{"formula": "Pb2FeTaO6", "sg": "P4/mmm, #123", "case": "+2.4% biaxial strain in the (001) plane, other dimensions held", "xc": "r²SCAN", "remark": "not the ground state", "D(E) averaged from about 0.2 eV below to about 0.2 eV above E_F [states/eV per atom]": 0.044, "spin polarization ratio near the Fermi energy [%]": -28.87, "largest on-site spin moment [μB]": 3.957, "energy relative to the unstrained structure [meV atom⁻¹]": 19.09, "avg. in-plane stress (+ = tension) [GPa]": 9.313, "experiment": "unstrained Pb2FeTaO6 (alloy, R3m): ordered moment 3.08 μB (for Fe, 10 K, neutron powder diffraction)"}
{"formula": "Ti3NbCo8", "sg": "R3m, #160", "xc": "revPBE", "remark": "doubtful: it includes the strain energy of another functional's geometry", "heat of formation [eV/atom]": -0.21}
{"formula": "Sb2Te3", "case": "2D sheet", "xc": "rSCAN", "EA [eV]": 4.37}
{"formula": "NbW3S8", "sg": "Cmcm, #63", "xc": "r2SCAN+SOC", "remark": "doubtful", "D(E) averaged from about 0.4 eV below to about 0.4 eV above E_F [states/eV per atom]": 0.231}
{"formula": "TlInTe3", "sg": "R3m, #160", "xc": "PBE+D3(BJ)", "D(E) averaged from about 0.2 eV below to about 0.2 eV above E_F [states/eV per atom]": 0.493}
{"formula": "BiI3", "sg": "P-3, #147", "case": "+2.4% biaxial strain in the (0001) plane", "xc": "PBE+D3(BJ)", "energy relative to the unstrained structure [meV atom⁻¹]": 3.720, "avg. in-plane stress (+ = tension) [GPa]": 0.524, "harmonic mean of the directional hole effective masses [m_e]": 1.581}
{"formula": "MgPd6Au", "sg": "P4/mmm, #123", "case": "+1.5% biaxial strain in the (110) plane", "xc": "PET-OMAD-S (machine-learned potential)", "energy relative to the unstrained structure [meV atom⁻¹]": 5.332, "avg. in-plane stress (+ = tension) [GPa]": 3.782}
{"formula": "AuCuSn2", "sg": "P-3m1", "case": "-3.6% uniaxial strain along [0001]", "xc": "PBE", "mean atomic volume [Å3/atom]": 21.4}
{"formula": "NiAg2Al3", "sg": "P4/mmm", "case": "+0.75% biaxial strain in the (001) plane", "xc": "revTPSS", "D(E) averaged from about 0.2 eV below to about 0.2 eV above E_F [states/eV per atom]": 0.261}
{"formula": "trigonal Te", "sg": "P3121, #152", "case": "-1.5% uniaxial strain along [11-20]", "xc": "PBEsol", "mean atomic volume [Å3/atom]": 31.8, "experiment": "unstrained Te (P3121): volume 33.94 Å³/atom (diffraction)"}
{"formula": "NbTi3O8", "sg": "P2/m, #10", "case": "+1% biaxial strain in the (010) plane", "xc": "PBE", "remark": "doubtful", "D(E) averaged from about 0.4 eV below to about 0.4 eV above E_F [states/eV per atom]": 0.334}
{"formula": "Cs2TiCl3Br3", "sg": "R3m, #160", "case": "at 4.5 GPa", "xc": "PBE", "mean atomic volume [Å3/atom]": 27.1}